Calculated properties

Formula & Symmetry & experimental value & Functional & E_form [eV per atom] \\
\hline
orthorhombic U5Si2PO & Cmcm, No. 63 & - & r2SCAN meta-GGA & -1.0 \\
CrOCl & Pmmn & formation enthalpy -566.47 kJ/mol (298 K) & r²SCAN+U+rVV10 & -1.9 \\
rhombohedral Sc4TaN5 & R-3m, No. 166 & - & r2SCAN meta-GGA & -2.0 \\
K2PtF6 & P-3m1 & formation enthalpy -2055 kJ/mol (at 298 K, by solution calorimetry) & HSE06 hybrid DFT & -2.3 \\
trigonal Pt5Bi4Te2 & P-3m1, No. 164 & - & r²SCAN+rVV10 & -0.3 \\
orthorhombic TlCdI3 & Cmcm, No. 63 & - & r²SCAN+rVV10 & -0.7 \\
CsCoWCl6 & Pmma & - & r²SCAN+U+rVV10 & -1.3 \\
monoclinic Ce2U5O13 & C2, No. 5 & - & r²SCAN+U & -3.7 \\